Nb2CoIrSi2 (space group P-4m2) | HSE06 | lattice constant a 4.042 angstrom | cell length c 11.55 angstrom | mass per unit volume 8.674 g/cc | mean NN distance 2.464 angstrom
CoCu4Al2 (space group I4mm) | PBEsol | lattice constant a 2.663 angstrom | cell length c 24.38 angstrom | mass per unit volume 7.053 g/cc | mean NN distance 2.509 angstrom
LaLuK2F8 (space group P4/mmm) | PBEsol | lattice constant a 3.903 angstrom | cell length c 24.70 angstrom | mass per unit volume 4.802 g/cc | mean NN distance 2.395 angstrom
C₈H₈Br₄ (space group P2₁/c, No. 14), +2.25% (001) biaxial strain | HSE06+D3 | lattice constant a 6.807 angstrom | unit-cell edge length b 12.88 angstrom | cell length c 8.457 angstrom | mass per unit volume 2.472 g/cc | mean NN distance 1.299 angstrom | smallest first-neighbour distance of hydrogen 1.089 angstrom; vs experiment: C8H8Br4 (P21/c): a = 6.603 Å (173 K, X-ray diffraction, on the paper's own axes)
LuZnPO (space group R-3m), +2.4% uniaxial strain along [0001] | HSE06 | lattice constant a 3.827 angstrom | cell length c 30.74 angstrom | mass per unit volume 7.341 g/cc | mean NN distance 2.295 angstrom | smallest first-neighbour distance of oxygen 2.240 angstrom | d_max from O to its first coordination shell 2.278 angstrom
Hg2SnS2Te (space group I4/mmm) | r2SCAN | lattice constant a 4.285 angstrom | cell length c 16.42 angstrom | mass per unit volume 7.842 g/cc | mean NN distance 2.648 angstrom | smallest first-neighbour distance of tin 2.747 angstrom | d_max from Sn to its first coordination shell 3.030 angstrom
Zr5Al3 (space group I4/mcm), -1.5% uniaxial strain along [001] | r2SCAN | lattice constant a 11.10 angstrom | cell length c 5.309 angstrom | mass per unit volume 5.455 g/cc | mean NN distance 2.834 angstrom | smallest first-neighbour distance of aluminum 2.654 angstrom | d_max from Al to its first coordination shell 3.106 angstrom; vs experiment: unstrained Zr5Al3 (I4/mcm): a = 11.049, c = 5.396 Å; unstrained Zr5Al3 (phase not stated): density = 5.392 g/cm³ (X-ray density)
La3Rh4Ge4 (space group Immm) | r2SCAN | lattice constant a 4.192 angstrom | unit-cell edge length b 4.245 angstrom | cell length c 25.35 angstrom | mass per unit volume 8.237 g/cc | mean NN distance 2.672 angstrom; vs experiment: a = 4.175, b = 4.241, c = 25.234 Å (X-ray diffraction, on the paper's own axes), density = 8.32 g/cm³ (U3Ni4Si4 type)